{"formula": "orthorhombic LiVAsO5", "sg": "Pnma", "case": "-0.75% uniaxial strain along [100]", "xc": "DFT-PBE", "mean atomic volume [A^3/atom]": 11.8, "expt.": "unstrained LiVAsO5 (Pnma): volume 11.39 Å³/atom (diffraction)"}
{"formula": "orthorhombic YHf2Zr", "sg": "Pmm2", "case": "+3.6% uniaxial strain along [001]", "xc": "DFT-r2SCAN", "mean atomic volume [A^3/atom]": 25.1}
{"formula": "hexagonal Hf2Cr3Ir", "sg": "P63/mmc", "xc": "DFT-PBE", "enthalpy of formation [eV atom⁻¹]": -0.38}
{"formula": "cubic Sn3SiC4", "sg": "P-43m", "xc": "optB86b-vdW", "direction-averaged hole mass m_h (harmonic mean) [m_e]": 0.513}
{"formula": "hexagonal Fe2GeSi", "sg": "P-6m2", "xc": "DFT-PBEsol", "enthalpy of formation [eV atom⁻¹]": -0.32}
{"formula": "Hf3TiO8", "sg": "P-4m2", "case": "at 16 GPa", "xc": "DFT-PBE", "mean atomic volume [A^3/atom]": 10.2}
{"formula": "MoSSe", "case": "isolated sheet", "xc": "HSE06@PBE", "remark": "doubtful", "IP [eV]": 6.17}
{"formula": "orthorhombic nickel carbide", "sg": "Pnma", "case": "+3.6% uniaxial strain along [001]", "xc": "DFT-PBEsol", "electronic density of states near the Fermi level (within about 0.4 eV) [states/eV per atom]": 0.705, "strain energy per atom [meV/atom]": 8.021, "uniaxial stress (tension positive) [GPa]": 8.035}